First-principles data

1. RePtSb [F-43m, no. 216]: DFT-PBEsol cell volume per atom 19 A^3/atom
2. SrAlSiH [P3m1, no. 156]: GW (G0W0@PBE) computed direct band gap 1.693 eV
3. SrCaSn2O6 [P4/mmm, no. 123]: PW91 formation enthalpy -2.1 eV per atom
4. FeRuCo6Si8 [R3]: SevenNet-l3i5 (machine-learned potential) compression modulus 200 GPa
5. ordered Sn0.5Ge0.5O2 [P21/c, no. 14], (001) biaxial strain, ε = +1%: rigid-ion Morse (force field) total energy per atom referenced to zero strain 3.016 meV per atom, mean in-plane normal stress in the tension-positive convention 4.463 GPa
6. rocksalt InN [Fm-3m, no. 225], uniaxially strained by -1.6% along [001]: rSCAN cell volume per atom 13 A^3/atom; vs lab value: unstrained InN (P63mc): volume 15.39 Å³/atom (diffraction)
7. Pb2FeNbO6 [P4/mmm], +0.75% biaxial strain in the (100) plane: PET-OMat-S (machine-learned potential) total energy per atom referenced to zero strain 1.363 meV per atom, mean in-plane normal stress in the tension-positive convention 2.133 GPa
8. GaB4P5 [Cm, no. 8], (001) biaxial strain, ε = +2.4%: PET-OMat-S (machine-learned potential) total energy per atom referenced to zero strain 13.48 meV per atom, mean in-plane normal stress in the tension-positive convention 6.510 GPa
9. wurtzite BP [P63mc]: GFN1-xTB (tight binding) direction-averaged hole mass m_h (harmonic mean) 0.293 m_0
10. Ga5AlN2P4 [Cm], -2% uniaxial strain along [010]: DFT-PBEsol total energy per atom referenced to zero strain 3.475 meV per atom, longitudinal stress in uniaxial tension (+) or compression (−) -3.312 GPa
11. TiMo3S8 [P-6m2, no. 187]: rev-vdW-DF2 formation enthalpy -1.1 eV per atom
12. CoSb6Te2 [P-62m, no. 189]: DFT-PBE density of states at the Fermi energy 0.634 states/eV per atom
13. CaZn2Sb2 [P-3m1, no. 164], P = 1.5 GPa: DFT (r2SCAN) a 4.407 angstrom, lattice parameter c 7.383 angstrom, theoretical density 5.541 g/cm3, avg. NN distance r_NN 2.773 angstrom, min. Sb–1NN distance 2.672 angstrom, longest Sb bond length in the first coordination shell 2.766 angstrom; vs lab value: CaZn2Sb2 (trigonal CaAl2Si2 type, P-3m1) at ambient pressure: a = 4.434, c = 7.449 Å (173 K, single crystal x-ray diffraction)
14. rutile SnO2: DFT-PBEsol computed electronic band gap 0.6 eV; vs lab value: band gap 3.7 eV (rutile, 0 K)
15. ordered GaP0.4As0.6 [Cm, no. 8]: DFT-PBEsol min. P–1NN distance 2.357 angstrom, longest P bond length in the first coordination shell 2.378 angstrom
16. Ge3N4 [I-43d]: DFT (LDA) (remark: without LO-TO splitting) maximum zone-center phonon frequency (no LO-TO splitting) 854 cm-1; vs lab value: Ge3N4 (Fd-3m): highest zone-centre phonon 856 cm⁻¹ (powder, Raman spectroscopy)
17. ZrSiO4 [Cmmm, no. 65]: PET-OMAD-S (machine-learned potential) cell volume per atom 10 A^3/atom; vs lab value: ZrSiO4 (I41/amd): volume 10.93 Å³/atom (diffraction)
18. Ge2Al2Se5 [P-3m1, no. 164]: DFT (r2SCAN) density of states N(E) averaged over approximately E_F ± 0.2 eV 0.021 states/eV per atom
19. Li2MnV3O8 [R3m], -0.5% uniaxial strain along [0001]: DFT-PBE net spin moment 0.6 Bohr magnetons per atom
20. CdSSe4 [Pmn21, no. 31], uniaxially strained by -0.8% along [100]: DFT (LDA) m_e* 0.29 m_0
21. stishovite (SiO2) [P42/mnm], at 9 GPa: DFT-PBE cell volume per atom 8 A^3/atom; vs lab value: SiO2 (P42/mnm) at ambient pressure: volume 7.77 Å³/atom (diffraction)
22. ZrNb2N3 [Immm, no. 71], (001) biaxial strain, ε = -2%: PET-MAD-S 1.6 (machine-learned potential) total energy per atom referenced to zero strain 11.53 meV per atom, mean in-plane normal stress in the tension-positive convention -8.537 GPa
23. ZnPbPSb [Pmm2, no. 25], fixed ZnSnPSb cell: r2SCAN+D3(BJ) density of states N(E) averaged over approximately E_F ± 0.2 eV 0.115 states/eV per atom
24. Pb6SnSe7 [I4/mmm, no. 139]: DFT-PBE elastic tensor component C33 116.2 GPa, elastic tensor component C44 17.35 GPa, VRH Poisson's ratio 0.255, speed of sound (longitudinal, polycrystalline) 3.308 km/s, S-wave velocity of the polycrystalline material 1.897 km/s, Θ_D (elastic) 202.5 K
25. ordered Ge2.5Si0.5N4 [Pm, no. 6], uniaxially strained by -2% along [001]: DFT-PBE (remark: doubtful) direction-averaged hole mass m_h (harmonic mean) 1.709 m_0
26. Cd3GaN [Pm-3m, no. 221], fixed Zn3GaN cell: DFT-PBEsol density of states N(E) averaged over approximately E_F ± 0.2 eV 0.409 states/eV per atom
27. Na2La2Zr3O10 [I4/mmm, no. 139], fixed Na2La2Ti3O10 cell: r2SCAN+D3(BJ) m_e* 0.57 m_0
28. Fe2InP [P21], -0.8% biaxial strain in the (100) plane: DFT-PBEsol cell volume per atom 13 A^3/atom
29. Cs2TiCl6 [Fm-3m]: hybrid DFT (HSE06) computed electronic band gap 3.6 eV; vs lab value: Cs2TiCl6 (Fm-3m): optical gap 2.54 eV (film, optical absorption onset)
30. cubic perovskite BaNbO3, P = 6 GPa: DFT-PBE density of states N(E) averaged over approximately E_F ± 0.2 eV 0.247 states/eV per atom
31. MgHg4S5 [I-4m2]: DFT-PBEsol G_Hill 16.01 GPa, Young's modulus (Voigt–Reuss–Hill average) 44.07 GPa, elastic tensor component C11 88.02 GPa, elastic tensor component C12 39.00 GPa, elastic tensor component C13 53.39 GPa, elastic tensor component C33 67.79 GPa
32. ordered Cu2Sb0.5As0.5 [P4mm, no. 99]: optB88-vdW density of states N(E) averaged over approximately E_F ± 0.2 eV 0.348 states/eV per atom